Simulation summary

formula & space group & case & functional & net magnetic moment μ [μ_B/atom] & expt. \\
\hline
calcite-type vanadium(III) borate & - & biaxially strained by +1% in the (0001) plane, cell otherwise fixed & PBEsol & 0.4 & unstrained VBO3 (R-3c): saturation moment per atom = 0.362 μB (single crystal, static magnetisation) \\
tetragonal Fe$_3$Mn & P4/mmm, #123 & - & WC & 1.8 & - \\